Simulation summary

Cd2ICl3 (Cm, No. 8) / r²SCAN+rVV10 / mass density: 4.508 g/cm³ / mean nearest-neighbour distance: 2.691 Å / lattice parameter along the a axis: 25.26 Å / length of lattice vector b: 3.972 Å / c: 6.759 Å / angle between the a and c axes of the conventional cell: 95.59 °
SrIrNiP2 (I-4m2) / PBEsol / mass density: 7.677 g/cm³ / mean nearest-neighbour distance: 2.481 Å / lattice parameter along the a axis: 3.886 Å / c: 11.47 Å / mean distance between the strontium site and the 16 closest atoms: 3.331 Å
TaW5N6 (P3m1, No. 156) / PBEsol / mass density: 13.96 g/cm³ / mean nearest-neighbour distance: 1.977 Å / lattice parameter along the a axis: 2.924 Å / c: 19.03 Å / mean distance between the tantalum site and the 4 closest atoms: 2.056 Å
Zr3HfC2N2 (Pmmm, No. 47) / r2SCAN / mass density: 8.427 g/cm³ / mean nearest-neighbour distance: 2.308 Å / lattice parameter along the a axis: 3.274 Å / length of lattice vector b: 4.635 Å / c: 6.548 Å / mean distance between the zirconium site and the 6 closest atoms: 2.320 Å
LuScSi2O7 (C2) / r2SCAN / mass density: 4.866 g/cm³ / mean nearest-neighbour distance: 1.723 Å / lattice parameter along the a axis: 6.654 Å / length of lattice vector b: 8.663 Å / c: 4.698 Å / angle between the a and c axes of the conventional cell: 102.0 °
InB2AlN4 (I-4, No. 82) / HSE06 / mass density: 5.227 g/cm³ / mean nearest-neighbour distance: 1.705 Å / lattice parameter along the a axis: 4.278 Å / c: 7.620 Å / mean distance between the boron site and the 4 closest atoms: 1.614 Å
Zn2Be2STe3 (Pm, No. 6) / r2SCAN / mass density: 5.031 g/cm³ / mean nearest-neighbour distance: 2.336 Å / lattice parameter along the a axis: 6.972 Å / length of lattice vector b: 4.045 Å / c: 6.995 Å / angle between the a and c axes of the conventional cell: 109.4 °
CeAg2CsCl6 (R3, No. 146) / PBEsol / mass density: 4.168 g/cm³ / mean nearest-neighbour distance: 2.767 Å / lattice parameter along the a axis: 7.068 Å / c: 19.38 Å / mean distance between the silver site and the 6 closest atoms: 2.723 Å
monoclinic BaCO3 (P21/m, No. 11), at 8 GPa / r2SCAN / mass density: 5.425 g/cm³ / mean nearest-neighbour distance: 1.570 Å / shortest bond length from C to its first coordination sphere: 1.282 Å / first-shell C bond distance (max.): 1.287 Å / relative volume variation: -23.02 %; vs measured: BaCO3 (Pnma) at ambient pressure: density = 4.3 g/cm³ (synthetic)
Mg4RbP2Sb (P4/mmm, No. 123) / r2SCAN / mass density: 2.831 g/cm³ / mean nearest-neighbour distance: 2.762 Å / lattice parameter along the a axis: 4.470 Å / c: 10.76 Å / mean distance between the antimony site and the 8 closest atoms: 2.912 Å
alpha-Li2O, uniaxial strain ε = +1.6% along [110] / PBEsol / mass density: 2.052 g/cm³ / mean nearest-neighbour distance: 1.974 Å / shortest bond length from O to its first coordination sphere: 1.974 Å / first-shell O bond distance (max.): 2.001 Å / mean strain normal to the load axis: -0.295 %; vs measured: unstrained Li2O (Fm-3m): density = 2010 kg/m³ (298 K, theoretical density)
K4SeTe (R-3m, No. 166) / r2SCAN / mass density: 2.413 g/cm³ / mean nearest-neighbour distance: 3.369 Å / lattice parameter along the a axis: 5.613 Å / c: 27.46 Å / average distance from K to its 4 nearest neighbors: 3.437 Å
AuP2 (P21/c, No. 14) / r2SCAN / mass density: 7.477 g/cm³ / mean nearest-neighbour distance: 2.265 Å / lattice parameter along the a axis: 5.892 Å / length of lattice vector b: 5.081 Å / c: 8.077 Å / angle between the a and c axes of the conventional cell: 108.0 °
Al4N3As (Cm, No. 8) / r2SCAN / mass density: 3.588 g/cm³ / mean nearest-neighbour distance: 1.970 Å / lattice parameter along the a axis: 12.17 Å / length of lattice vector b: 3.328 Å / c: 5.758 Å / angle between the a and c axes of the conventional cell: 116.8 °
Pt2K4Se3S (C2, No. 5) / r2SCAN / mass density: 5.139 g/cm³ / mean nearest-neighbour distance: 2.783 Å / lattice parameter along the a axis: 10.34 Å / length of lattice vector b: 7.337 Å / c: 7.452 Å / angle between the a and c axes of the conventional cell: 111.2 °
CoSnCl5F (P1) / PBEsol / mass density: 3.723 g/cm³ / mean nearest-neighbour distance: 2.254 Å / lattice parameter along the a axis: 5.939 Å / length of lattice vector b: 5.969 Å / c: 6.304 Å / average distance from F to its 2 nearest neighbors: 2.090 Å
Al6Ir4NbTa (I4/mmm, No. 139) / r2SCAN / mass density: 11.53 g/cm³ / mean nearest-neighbour distance: 2.623 Å / lattice parameter along the a axis: 4.164 Å / c: 20.02 Å / mean distance between the iridium site and the 8 closest atoms: 2.582 Å
B20 MnSi (P213), +1.5% biaxial strain in the (001) plane / r2SCAN / mass density: 5.706 g/cm³ / mean nearest-neighbour distance: 2.333 Å / shortest bond length from Si to its first coordination sphere: 2.333 Å / first-shell Si bond distance (max.): 2.857 Å / out-of-plane strain ε⊥ for the (001) orientation: -0.820 %; vs measured: unstrained MnSi (P213): density = 5.9 g/cm³ (288 K)
L12 Cu3Pt, uniaxial strain ε = +3% along [110] / r2SCAN / mass density: 12.71 g/cm³ / mean nearest-neighbour distance: 2.596 Å / shortest bond length from Cu to its first coordination sphere: 2.596 Å / first-shell Cu bond distance (max.): 2.683 Å / mean strain normal to the load axis: -1.049 %
MgCd3Hg2Se2Te4 (P1) / HSE06 / mass density: 6.043 g/cm³ / mean nearest-neighbour distance: 2.711 Å / lattice parameter along the a axis: 7.829 Å / length of lattice vector b: 7.830 Å / c: 7.838 Å / average distance from Cd to its 4 nearest neighbors: 2.781 Å
Sn2HfSiO8 (Cmm2) / r2SCAN / mass density: 7.167 g/cm³ / mean nearest-neighbour distance: 1.905 Å / lattice parameter along the a axis: 6.546 Å / length of lattice vector b: 6.570 Å / c: 6.164 Å / mean distance between the hafnium site and the 6 closest atoms: 2.067 Å
Ga2ScN3 (Immm, No. 71) / PBEsol / mass density: 6.231 g/cm³ / mean nearest-neighbour distance: 2.105 Å / lattice parameter along the a axis: 3.040 Å / length of lattice vector b: 4.409 Å / c: 9.003 Å / mean distance between the gallium site and the 6 closest atoms: 2.142 Å
Sn2NiInPd (P3m1, No. 156) / r2SCAN / mass density: 8.800 g/cm³ / mean nearest-neighbour distance: 2.722 Å / lattice parameter along the a axis: 4.465 Å / c: 5.655 Å / mean distance between the indium site and the 11 closest atoms: 3.021 Å
HfNCl (R-3m) / HSE06 / mass density: 6.684 g/cm³ / mean nearest-neighbour distance: 2.323 Å / lattice parameter along the a axis: 3.579 Å / c: 30.63 Å / mean distance between the chlorine site and the 10 closest atoms: 3.171 Å; vs measured: a = 3.58, c = 27.71 Å (beta (SmSI-type), hexagonal setting, powder XRD)